Within PBEsol0, BeS2Zn in P3m1, trigonal (-2% [1-100] uniaxial strain) is found to have a calculated band gap of 4.61 eV.

Within MS0, Ga4N3As in Pmm2 is found to have a calculated band gap of 0.00 eV.

Within HSE12s, SnSiC in P-3m1 (on the lattice of GeSiC) is found to have a min. optical phonon freq. at Γ (imag. as negative) of 31.53 cm^-1.

AsCa4Sn in P4/mmm, tetragonal was studied in r2SCAN, where its average volume per atom equals 31.9 Å³/atom.

CdCl2H2MgO2 in P3m1, trigonal was studied in WC (remark: without LO-TO splitting), where its highest-frequency Γ mode without LO–TO splitting equals 3476 cm^-1.

NbWTa2Si4 in Pmm2 was studied in HISS, where its density of electronic states g(E) within roughly 0.2 eV on either side of the Fermi level equals 0.319 states/eV per atom.

Hf2N4NbZr in P-6m2, hexagonal was studied in HSE06, where its E_f equals -1.60 eV/atom.

NNb2 in R-3m, rhombohedral was studied in HSE06, where its density of electronic states g(E) within roughly 0.2 eV on either side of the Fermi level equals 0.471 states/eV per atom and its Fermi-surface average of vF equals 5.586 10⁵ m/s.

Within PBEsol, LiNbOsSn in F-43m, cubic is found to have an elastic tensor component C44 of 105.5 GPa, a Poisson's ratio from the Hill-averaged bulk and shear moduli of 0.306, a polycrystalline P-wave velocity of 5.150 km/s, a polycrystalline transverse sound velocity of 2.722 km/s and an elastic Debye temperature θD of 362.8 K.

PtRu2 in P-62m, hexagonal was studied in r²SCAN+rVV10, where its density of electronic states g(E) within roughly 0.2 eV on either side of the Fermi level equals 1.157 states/eV per atom.

Ga2NiS4 in I-4, tetragonal was studied in MACE-MPA-0 (machine-learned potential), where its elastic tensor component C44 equals 25.29 GPa, its Poisson's ratio from the Hill-averaged bulk and shear moduli equals 0.298, its polycrystalline P-wave velocity equals 4.004 km/s, its polycrystalline transverse sound velocity equals 2.147 km/s and its elastic Debye temperature θD equals 261.2 K.

Re4S3Se5 in P3m1 was studied in rVV10, where its elastic tensor component C33 equals 62.50 GPa, its elastic tensor component C44 equals 12.53 GPa and its Poisson's ratio from the Hill-averaged bulk and shear moduli equals 0.298.

Be5Zn in F-43m, cubic was studied in HSE06, where its density of electronic states g(E) within roughly 0.2 eV on either side of the Fermi level equals 0.106 states/eV per atom, its Voigt–Reuss–Hill shear modulus equals 115.4 GPa, its polycrystalline Young's modulus (Hill) equals 260.5 GPa, its elastic tensor component C11 equals 262.4 GPa, its elastic tensor component C12 equals 44.43 GPa and its elastic tensor component C44 equals 119.8 GPa.

Within HISS, MoO4Zn in P21/c, monoclinic (ε_biax = -0.5% in the (001) plane) is found to have a calculated lowest direct band-gap energy E_dir of 6.512 eV. In the lab, unstrained MoO4Zn (P2/c) shows a band gap of 3.17 eV (powder, diffuse reflectance).

Within MACE-MPA-0+D3(BJ) (machine-learned potential), Ag4SSe3Sn2Te2 in P1, triclinic is found to have a min. optical phonon freq. at Γ (imag. as negative) of 18.46 cm^-1.

B1 MgSe (-0.75% [111] uniaxial strain) was studied in PBE0-1/3, where its calculated band gap equals 3.86 eV. In the lab, unstrained MgSe (zinc blende, F-43m) shows a band gap of 4.05 eV (300 K).

CaMgAgLa in F-43m was studied in SOGGA, where its min. optical phonon freq. at Γ (imag. as negative) equals 72.28 cm^-1.

Within LDA, MgGeAs2 in Pna21 is found to have a calculated lowest direct band-gap energy E_dir of 0.808 eV.

KBeSb in P-6m2 was studied in PBEsol, where its elastic Debye temperature θD equals 291.0 K.

Within HSE06+BSE, O2Sr in C2/c, monoclinic is found to have a binding energy of the lowest Q = 0 exciton of 2.136 eV and a n(589 nm) with excitonic effects of 1.823.

Within PET-OMat-S (machine-learned potential), I6PbTlY in P312, trigonal (remark: without LO-TO splitting) is found to have a highest-frequency Γ mode without LO–TO splitting of 149 cm^-1.

CdSeTe2Zn2 in P2, monoclinic was studied in LDA, where its average volume per atom equals 24.6 Å³/atom.

CaAuSb in P63mc was studied in SevenNet-l3i5 (machine-learned potential) (remark: without LO-TO splitting), where its highest-frequency Γ mode without LO–TO splitting equals 157 cm^-1.

AgCsF6Se in P312, trigonal (lattice fixed to that of CsKSeF6) was studied in HSE06, where its calculated band gap equals 5.37 eV.

CuScSi in P63/mmc, hexagonal (ε_biax = -0.8% in the (0001) plane) was studied in r2SCAN, where its density of electronic states g(E) within roughly 0.2 eV on either side of the Fermi level equals 0.409 states/eV per atom, its strain energy per atom equals 1.521 meV per atom and its average of the two in-plane principal stresses (tension taken as positive) equals -1.877 GPa.

Within rSCAN, AlGaSe3TeZn in P1, triclinic (remark: doubtful: it includes the strain energy of another functional's geometry) is found to have an E_f of -0.78 eV/atom.

Al5As2P3 in R3m, rhombohedral was studied in HSE06, where its calculated lowest direct band-gap energy E_dir equals 3.030 eV and its directionally averaged hole effective mass (harmonic mean) equals 0.364 m_e.

Cd2CuInSe4 in Cm, monoclinic was studied in BEEF-vdW, where its average volume per atom equals 28.4 Å³/atom.

AsHfY in P4/nmm, tetragonal was studied in HSE06, where its elastic tensor component C33 equals 197.1 GPa, its elastic tensor component C44 equals 64.62 GPa, its Poisson's ratio from the Hill-averaged bulk and shear moduli equals 0.253, its polycrystalline P-wave velocity equals 4.602 km/s, its polycrystalline transverse sound velocity equals 2.648 km/s and its elastic Debye temperature θD equals 312.7 K.

Within PBEsol, BeCd3S2Se2 in R3m, rhombohedral (ε_biax = +0.5% in the (10-10) plane) is found to have a min. optical phonon freq. at Γ (imag. as negative) of 29.32 cm^-1.

AlNiPdTi in F-43m, cubic was studied in BLYP, where its density of electronic states g(E) within roughly 0.2 eV on either side of the Fermi level equals 0.867 states/eV per atom and its Fermi-surface average of vF equals 2.967 10⁵ m/s.

Within PET-OMAD-S (machine-learned potential), In2S3SnTe2 in P1, triclinic is found to have a bulk modulus B of 13 GPa.